compound; symmetry; case; measured; functional; remark; result
antiperovskite AlSc3C; -; neutral antisite C on the Al sublattice (CAl), 40-atom cell; -; DFT-PBE; -; DOS within ~0.4 eV of E_F 0.345 states/eV per atom
CdCsBr3(10-10) surface; P63/mmc, no. 194; 13.2 Å film; -; DFT-PBEsol; -; E_vac − E_CBM 2.7 eV
ordered In0.5Ga0.5N; Pmc21, no. 26; -; -; DFT-PBEsol; -; "lattice parameter a 3.335 Å; cell length b 5.836 Å; c lattice constant 5.444 Å; mass per unit volume 6.662 g/cm^3; mean NN distance 1.997 Å; minimum distance between any two atoms 1.942 Å"
SrCd; Pm-3m; -; volume 32.07 Å³/atom (diffraction); DFT-r2SCAN; -; cell volume per atom 33 Å3/atom
ZrNiF6; Fm-3m, no. 225; -; -; DFT-HSE06; -; "calculated energy gap between occupied and unoccupied states 6.326 eV; maximum atom-resolved spin moment 1.788 μ_B"
PI3; R-3; -; -; r²SCAN+D3(BJ); -; "C44 4.82 GPa; VRH Poisson's ratio 0.215"
RuNi2Cu2; C2/m; (001) surface, 12.2 Å film; -; DFT-PBEsol; -; "mean NN distance 2.462 Å; film thickness (nucleus to nucleus) 11.23 Å; minimum distance between any two atoms 2.426 Å"
anatase TiO2(100) surface; -; 7.6 Å film; TiO2 (anatase, I41/amd): ionisation energy 7.3 eV (valence band maximum relative to vacuum); DFT-HSE06; -; valence band maximum below the vacuum level 8.2 eV
B2 AlPt(110) surface; -; 8.7 Å film; -; DFT-PBEsol; -; DOS within ~0.2 eV of E_F 0.371 states/eV per atom
AlMo3; Immm, no. 71; -; -; EAM (force field); -; cell volume per atom 16 Å3/atom
ordered Hf0.5Ti0.5Si2; Amm2, no. 38; neutral Hf vacancy (VHf), 30-atom cell; -; DFT-PBEsol; -; "average outward relaxation of the first-neighbor shell around the defect -0.129 Å; maximum atomic displacement in the host lattice 0.239 Å"
ordered W0.5Mo0.5S0.5Se1.5; Pmn21, no. 31; sheet, 2 layers; -; PBE+D3(BJ); -; cleaving energy 0.6 J m-2
Hf5C2N3; C2/m; B substituting for C, 1 in 6; -; DFT-PBE; -; DOS within ~0.4 eV of E_F 0.227 states/eV per atom
ZrSnF6; P2/c, no. 13; -; -; rev-vdW-DF2; -; mean interlayer spacing ⟨d⟩ 5.182 Å
IrTe2(10-10) surface; P-3m1, no. 164; 10.2 Å film; -; DFT-PBE; -; DOS within ~0.2 eV of E_F 0.523 states/eV per atom
Mg3LiAu2; P-3m1; -; -; DFT-PBEsol; -; calculated band gap 0.0 eV
InP; -; (110) film, about 8 Å thick; -; DFT-PBEsol; -; "lattice parameter a 3.854 Å; cell length b 5.451 Å; mean NN distance 2.613 Å; vertical height h between the lowest and highest atoms 5.895 Å"
PdP2(100) surface; C2/c, no. 15; 8.8 Å film; -; PET-OMAD-S+D3(BJ) (machine-learned potential); -; specific surface energy 1.4 J m-2
MoW2Si6; Fmmm, no. 69; neutral Si vacancy (VSi) (next to 1 Mo, 5 Si and 4 W), 27-atom cell, from the pure elements; -; DFT-PBEsol; doubtful: it includes the strain energy of another functional's geometry; formation energy 3.2 eV
AlGaInP3; Cm, no. 8; -; -; DFT-PBE; -; minimum distance between any two atoms 2.377 Å
SbAsI6; R3; sheet, 2 layers; -; r²SCAN+rVV10; doubtful; valence band maximum below the vacuum level 6.2 eV
GeSb2Se2Te2; R-3m; -; -; SevenNet-l3i5 (machine-learned potential); -; cell volume per atom 28 Å3/atom
PtTaSe4; P-3m1, no. 164; substitutional I on the Se site (ISe) (next to 3 Pt), 1 in 16; -; rev-vdW-DF2; -; substitution energy E_sub 0.6 eV
ReMoS4; Pm, no. 6; sheet, 1 layer; -; r²SCAN+rVV10; doubtful: it includes the strain energy of another functional's geometry; formation enthalpy -0.7 eV/atom